## zirconium tin sulfide ZrSnS3 (Pnma, orthorhombic)
revPBE results
remark: it relaxed far from the starting structure
lattice constant a: 10.953 Å
lattice constant b: 3.764 Å
lattice constant c: 17.812 Å
experiment: a = 9.188, b = 3.717, c = 13.839 Å (diffraction, on the paper's own axes)

## layered LiVO2 (R-3m)
B3LYP results
remark: in its own antiferromagnetic order
magnetic moment: 0.00 μB per atom

## Ni2TiIn (Fm-3m)
BLYP results
volume: 15.0 Å³ per atom

## CaSnSiO5 (C2/c)
rev-vdW-DF2 results
formation energy: -2.65 eV per atom

## AsS4Tl3 fangite, using the r2SCAN-rVV10 relaxed structure
DD-r2SCANH with spin-orbit coupling results
calculated band gap: 2.37 eV
experiment: band gap = 1.8 eV

## rock-salt silver bromide (Fm-3m, cubic)
DFT (LDA) results
remark: of the electrons alone, at long wavelengths
refractive index: 2.63
birefringence: 0.000
experiment: refractive index = 2.252 (bromargyrite, at 589 nm)

## BiMn2O5 (Pbam)
LAK results
remark: in its own antiferromagnetic order
magnetic moment: 0.00 μB per atom

## L21 Cu2InMn
DFT-HSE06 results
magnetic moment: 1.12 μB per atom
experiment: saturation moment per atom = 1 μB

## rock-salt PbSe (Fm-3m)
SCAN results
elastic constant C33: 131 GPa
elastic constant C44: 18.1 GPa
elastic constant C66: 18.1 GPa
experiment: C44 = 15.9 GPa (300 K)

## Ga4GePb4S12 (P-42_1c, tetragonal)
PBE+D3 results
volume: 23.1 Å³ per atom
experiment: volume = 23.43 Å³/atom (293 K, diffraction)

## vanadium(III) oxychloride (Pmmn, orthorhombic)
optB88-vdW results
lattice constant a: 3.297 Å
lattice constant b: 3.741 Å
lattice constant c: 7.904 Å
experiment: a = 3.77, b = 3.297, c = 7.907 Å (orthorhombic Pmmn, paramagnetic, 150 K, neutron powder diffraction, on the paper's own axes)

## alpha-bismuth telluride
MS2 results
volume: 35.0 Å³ per atom
experiment: volume = 33.95 Å³/atom (diffraction)

## zirconia (P4_2/nmc, tetragonal)
revPBE+D3 results
remark: of the electrons alone, at long wavelengths
refractive index: 2.34
birefringence: 0.142
experiment: ZrO2 (baddeleyite, P21/c): size of the birefringence = 0.07 (greatest minus least index); ZrO2 (tetragonal, P42/nmc): refractive index = 2.05 (film, visible region, approximate)

## cesium manganese bromide (P6_3/mmc, hexagonal)
AM05 results
volume: 33.4 Å³ per atom
experiment: volume = 32.76 Å³/atom (diffraction)

## crednerite (CuMnO2)
rev-vdW-DF2 results
isotropic shear modulus: 40.9 GPa
isotropic Young's modulus: 110 GPa
isotropic Poisson's ratio: 0.342
elastic constant C11: 110 GPa
elastic constant C12: 53.7 GPa
elastic constant C13: 84.4 GPa

## RbFeMo2O8 (P-3m1)
r2SCAN+D3 results
remark: D3 may have made this false
spin moment of Fe: 3.95 μB
experiment: RbFeMo2O8 (P-3): ordered moment = 3.9 μB (for Fe, 2 K, neutron diffraction)

## EuGeKS4 (P2_1, monoclinic)
RPBE results
remark: the same as without the splitting, since it is a metal in RPBE
highest phonon at Γ with LO-TO splitting: 377 cm⁻¹

## bismuth selenoiodide (Pnma, orthorhombic)
HSEsol results
calculated band gap: 2.13 eV
experiment: band gap = 1.31 eV (single crystal, optical measurement)

## WTe2 (Pmn21)
r2SCANh results
formation energy: -0.14 eV per atom
experiment: formation enthalpy = -38 kJ/mol (single crystal, 298.15 K, fluorine combustion calorimetry)

## lithium tetraborate (I4_1cd, tetragonal)
BLYP, Reuss's bound, as under hydrostatic pressure results
bulk modulus: 39 GPa

## corundum-type Mg4Ta2O9 (P-3c1)
r2SCAN+D4 results
remark: the highest polar mode's
TO phonon at Γ: 769 cm⁻¹

## strontianite (SrCO3) (Pnma)
BEEF-vdW results
formation energy: -2.33 eV per atom
experiment: formation enthalpy = -1220.1 kJ/mol, or -2.5291 eV/atom (298 K)

## cubic Sc2O3 (Ia-3)
PBE+D3 results
formation energy: -3.63 eV per atom
experiment: formation enthalpy = -1909 kJ/mol (C-type (bcc), 298.15 K)

## K6P5S20Yb3 (C2/c, monoclinic)
RPBE results
volume: 32.1 Å³ per atom